DFT results

K2Ag2SeTe (P-6m2)
functional: HISS
theoretical minimum direct band gap: 1.068 eV
hole effective mass (harmonic mean over directions): 0.241 mₑ

zinc selenide (ZnSe) (#156), (0001) plane strained biaxially by +3%, remaining dimensions unchanged
functional: HSE06
theoretical minimum direct band gap: 2.120 eV
measured: unstrained ZnSe (F-43m): band gap = 2.6 eV (0 K)

B2PSb (#160), under uniaxial strain of +1.5% in the [0001] direction
functional: HSE06
theoretical minimum direct band gap: 1.768 eV

Mg2Sc2MoWO8 (#12), under uniaxial strain of -1.5% in the [010] direction
functional: r2SCAN+D3(BJ)-ATM
remark: not the ground state
theoretical minimum direct band gap: 1.091 eV

Mg4CdO5 (#87), cell parameters taken from Mg4ZnO5
functional: mTASK
theoretical minimum direct band gap: 5.928 eV

Li5PS (#123)
functional: HSE06
theoretical minimum direct band gap: 2.879 eV

Cd2Zn3O5 (#8)
functional: evGW@r2SCAN
theoretical minimum direct band gap: 1.567 eV
measured: Cd0.4Zn0.6O (alloy, wurtzite, P63mc): optical gap = 2.95 eV (direct, electrodeposited polycrystalline film, optical transmission)

Ga6P2As3Sb (#115)
functional: HSE06
theoretical minimum direct band gap: 1.239 eV

CdHg2ZnS4 (#156)
functional: HSE06
theoretical minimum direct band gap: 1.197 eV

YGa6AlN8 (#111)
functional: HISS+SOC
theoretical minimum direct band gap: 4.097 eV

Na2YSbSe4 (#10)
functional: HSE06
theoretical minimum direct band gap: 1.927 eV

FrKF2 (#166)
functional: r²SCAN
theoretical minimum direct band gap: 5.917 eV

tetragonal lead(II) oxide
functional: LDA
theoretical minimum direct band gap: 2.185 eV
measured: smallest direct gap = 2.84 eV (300 K, optical absorption)

Cd3Zn3S2Se4 (#156)
functional: PBEsol
theoretical minimum direct band gap: 0.716 eV

zincblende boron nitride, (111) plane strained biaxially by -1%
functional: HSE06
theoretical minimum direct band gap: 10.46 eV
measured: BN (hexagonal (layered), P63/mmc): smallest direct gap = 6.42 eV (film, 300 K, photocurrent excitation spectroscopy)

NaAsTi2O6 (#12)
functional: PBEsol
theoretical minimum direct band gap: 2.016 eV

Be2SSe (#122), at 12 GPa
functional: LDA (VWN)
theoretical minimum direct band gap: 2.398 eV

Ba2LaTaO6 (#148)
functional: HSEsol+SOC
theoretical minimum direct band gap: 5.212 eV

sodium peroxide (NaO) (#194)
functional: PBE0
theoretical minimum direct band gap: 4.625 eV

Mg3ZnTe4 (P-43m)
functional: HSE06
theoretical minimum direct band gap: 2.754 eV

CsKLi2Te2 (#99)
functional: TASK
theoretical minimum direct band gap: 4.607 eV

1T-tin diselenide, under +3% shear between [11-20] and [1-100]
functional: r2SCAN+D3(BJ)
theoretical minimum direct band gap: 1.472 eV
measured: unstrained SnSe2 (P-3m1): smallest direct gap = 1.62 eV (optical measurement)

In3Ga3Sb5As (P3m1)
functional: HSE12
theoretical minimum direct band gap: 0.265 eV

thallium(I) iodate (TlIO3) (#160)
functional: LDA
theoretical minimum direct band gap: 2.899 eV

AgCuBi2Se4 (#82), at 4 GPa
functional: SCAN+rVV10
theoretical minimum direct band gap: 0.836 eV

AgCNS (#58), (001) plane strained biaxially by +1.5%
functional: DD-RSH-CAM
theoretical minimum direct band gap: 4.955 eV

Cu2ZnHfS4 (#121), (001) plane strained biaxially by -0.8%
functional: HSE06
theoretical minimum direct band gap: 2.423 eV

Zn3NF3 (#221)
functional: r²SCAN
theoretical minimum direct band gap: 3.485 eV

TlI (Fm-3m)
functional: DD-r2SCANH
theoretical minimum direct band gap: 3.329 eV
measured: TlI (Cmcm): band gap = 2.8 eV

BaAgBiTe3 (#11), cell parameters taken from BaAgBiSe3
functional: HSE06
theoretical minimum direct band gap: 1.730 eV

In2Al3PAs4 (#119)
functional: r²SCAN
theoretical minimum direct band gap: 1.467 eV

GeSn3O8 (Pmmm), on the lattice of HfSn3O8
functional: HSE06
theoretical minimum direct band gap: 1.896 eV